DFT results

Task: estimate the PBE+D3(BJ) result for a neutral vacant Hf site (Va$_{Hf}$) in hafnium ditelluride (P-3m1, No. 164) (27-atom cell, Hf-rich).
Answer: formation energy 4.14 eV

Q: What does PBE+D3(BJ) give for a freestanding sheet of SSeZr (P3m1, No. 156) (2 layers)?
A: The electron effective mass is 0.42 electron masses.

Task: estimate the PBE result for bismuth oxyselenide (I4/mmm, No. 139).
Answer: volume 19.1 Å³ per atom
Experiment gives it a volume of 18.49 Å³/atom (diffraction).

Q: What does TPSS give for the (010) facet of GeHfN$_{2}$O (Cc, No. 9) (12.5 Å film)?
A: The electron affinity is 2.55 eV.

Q: What does PBE give for Zn replacing Si (Zn$_{Si}$) (site 4 of 4) in IrPt$_{3}$Si$_{4}$ (Pm, No. 6) (1 in 16)?
A: The substitution energy is 0.31 eV.

Q: What does PBE+D3(BJ) give for neutral Li in an interstitial position (Li$_{i}$) in PtSe$_{8}$Sn$_{3}$ (P2/m, No. 10) (24-atom cell, from the pure elements)?
A: The formation energy is -1.47 eV.

Task: estimate the LDA result for a freestanding sheet of α-tin selenide (1 layer).
Answer: electron affinity 3.72 eV
In the lab, SnSe (orthorhombic (GeS-type, Pnma)) shows an electron affinity of 4.03 eV ((100) face, photoemission plus optical absorption).

Task: estimate the PBE result for the (11-20) facet of Ge$_{2}$SeSnTe$_{2}$ (P3m1, No. 156) (8.5 Å film).
Answer: electron affinity 4.05 eV

Task: estimate the PBE result for a neutral Cu-on-Al antisite (Cu$_{Al}$) (next to 11 Al and 1 Cu) in Al$_{7}$Cu (Cmmm, No. 65) (32-atom cell, Cu-rich).
Answer: formation energy -0.26 eV

Task: estimate the PET-OMat-S (machine-learned potential) result for a neutral vacant Cs site (Va$_{Cs}$) in cesium calcium chloride (Cmmm, No. 65) (under -1.5% of biaxial strain in the (110) plane (on the ordered crystal's own axes), 30-atom cell, from the pure elements).
Answer: formation energy 4.57 eV

Task: estimate the r2SCAN result for the (010) facet of Pt$_{2}$SeTe$_{3}$ (Cm, No. 8) (4.0 Å film).
Answer: density of states within about 0.2 eV of the Fermi level 0.632 states/eV per atom

Task: estimate the PBE+D3 result for the (0001) facet of hexagonal sodium antimonide (14.3 Å film) (remark: doubtful: it includes the strain energy of another functional's geometry).
Answer: surface energy 0.45 J/m²

Task: estimate the r2SCAN result for the (100) surface of MgBi2O6 (P42/mnm) (9.7 Å film).
Answer: ionization energy 8.17 eV

Q: What does AM05 give for As$_{2}$GaIn$_{5}$P$_{4}$ (P1, No. 1) (remark: doubtful: it includes the strain energy of another functional's geometry)?
A: The formation energy is -0.23 eV per atom.

Task: estimate the LAK result for the (001) facet of AlN$_{3}$Sc$_{2}$ (Immm, No. 71) (9.2 Å film).
Answer: ionization energy 3.62 eV

Task: estimate the PBEsol+D3(BJ) result for a (11-20) film of Ga2AsSb (about 8 Å thick ({110} on the underlying cubic axes), with P for the outermost As).
Answer: electron affinity 3.91 eV

Q: What does r2SCAN give for Pt replacing Ru (Pt$_{Ru}$) in Au$_{4}$Ru (R-3m, No. 166) (under +1.5% of biaxial strain in the (0001) plane ({111} on the underlying cubic axes), 25% Pt)?
A: The density of states within about 0.4 eV of the Fermi level is 0.525 states/eV per atom, the spin polarisation near the Fermi level is -23.42 %, the net spin moment of the cell is 5.666 μB and the largest spin moment on one atom is 1.699 μB.

Q: What does PBEsol give for Hf replacing W (Hf$_{W}$) in CoPW (Pnma, No. 62) (1 in 8)?
A: The density of states within about 0.4 eV of the Fermi level is 0.636 states/eV per atom.

Task: estimate the HSE06@PBE result for Cd4SSeTe2 (Cm, No. 8).
Answer: computed band gap 0.83 eV

Task: estimate the PBE+D3(BJ) result for a freestanding sheet of β-indium monoselenide (P6$_{3}$/mmc, No. 194) (2 layers).
Answer: ionization energy 5.66 eV

Q: What does PBE give for the (11-20) facet of Ge$_{2}$TiZr (P-6m2, No. 187) (7.9 Å film)?
A: The density of states within about 0.2 eV of the Fermi level is 0.658 states/eV per atom.

Task: estimate the HSE06@PBE result for N replacing O (N$_{O}$) (next to 2 Ta) in NbO$_{5}$Ta (Pm, No. 6) (1 in 20) (remark: doubtful).
Answer: computed widest gap near the Fermi level 2.108 eV

Q: What does PBE give for the neutral Ba self-interstitial (Ba$_{i}$) in beta-BaFe$_{2}$S$_{4}$ (I4/m, No. 87) (28-atom cell)?
A: The net spin moment of the cell is 0.004 μB and the largest spin moment on one atom is 2.498 μB.

Q: What does r²SCAN+D3(BJ) give for Al replacing Zn (Al$_{Zn}$) (site 3 of 3) in In$_{2}$S$_{6}$Zn$_{3}$ (P3m1, No. 156) (1 in 9)?
A: The lattice constant a is 3.851 Å, the lattice constant c is 18.38 Å, the mean distance from the doped site to its 4 nearest neighbours is 2.281 Å and the change in volume per atom is 1.031 %.

Task: estimate the LDA (VWN) result for the (001) surface of rock-salt CaSe (Fm-3m) (17.9 Å film).
Answer: computed smallest direct gap 2.019 eV
In experiments on bulk CaSe (NaCl structure, Fm-3m), the smallest direct gap is 4.9 eV (2 K, at X).

Q: What does PBE give for Al$_{4}$Ni (I4/m, No. 87)?
A: The density of states within about 0.2 eV of the Fermi level is 0.408 states/eV per atom.

Task: estimate the PBE result for Sc2InGaO6 (R3).
Answer: volume 11.8 Å³ per atom

Q: What does r2SCAN give for the (100) facet of CoRuSi$_{2}$ (P2$_{1}$, No. 4) (13.8 Å film)?
A: The density of states within about 0.2 eV of the Fermi level is 0.336 states/eV per atom, the spin polarisation near the Fermi level is 7.66 % and the largest spin moment on one atom is 0.988 μB.

Q: What does MACE-MPA-0+D3(BJ) (machine-learned potential) give for a sheet of Mg4I5Br3 (Cm) (1 layer)?
A: The formation energy is -1.48 eV per atom.

Q: What does PBEsol+D3(BJ) give for the (11-20) surface of AgTlSe2 (R3m) (4.3 Å film) (remark: doubtful: it includes the strain energy of another functional's geometry)?
A: The surface energy is 0.48 J/m².

Task: estimate the BLYP result for the (11-20) facet of Pb$_{4}$S$_{2}$SeTe (R3m, No. 160) (8.8 Å film).
Answer: electron affinity 3.07 eV

Task: estimate the PBEsol result for a neutral vacant Si site (Va$_{Si}$) (site 3 of 8) in GeSi$_{2}$ (P3m1, No. 156) (36-atom cell, Si-rich).
Answer: formation energy 2.54 eV